First-principles data

When a neutral Al-on-Ga antisite defect (site 2 of 2) in In$_{2}$Ga$_{2}$AlAs$_{5}$ in Cm (30-atom host supercell) is calculated with LDA, the calculated widest band gap in the vicinity of the Fermi level is 0.419 eV and the calculated occupied-unoccupied gap is 0.419 eV.
When the (110) surface of B2 ZrRu in Pm-3m (9.1 Å film) is calculated with PBEsol, the D(E) averaged from about 0.2 eV below to about 0.2 eV above E$_{F}$ is 0.770 states/eV per atom.
When chalcopyrite LiInSe$_{2}$ (110) in I-42d (6.3-Å-thick slab) is calculated with PBEsol, the surface formation energy is 0.45 J/m^2.
We ran LDA on the (100) surface of alpha-cristobalite SiO2 in P41212 (10.2 Å film) and found that its calculated E$_{g}$ (direct) is 2.219 eV. In experiments on bulk SiO2 (P42/mnm), the optical gap is 8.75 eV (single crystal, 290 K, optical absorption threshold).
We ran PBE+D3(BJ) on an atomically thin sheet of ZrSSe in P3m1 (1 layer thick) and found that its electron affinity is 5.14 eV.
We ran PBE on the (11-20) surface of ScInN2 in R-3m (11.5 Å film) and found that its ionization potential (IP) is 4.12 eV.
We ran MACE-MPA-0 (machine-learned potential) on Co3Ag in Pm-3m and found that its K$_{0}$ is 167 GPa.
When FeMoSi$_{2}$ (001) in P2$_{1}$ (9.4-Å-thick slab) is calculated with r2SCAN (remark: doubtful: it includes the strain energy of another functional's geometry), the surface formation energy is 2.27 J/m^2.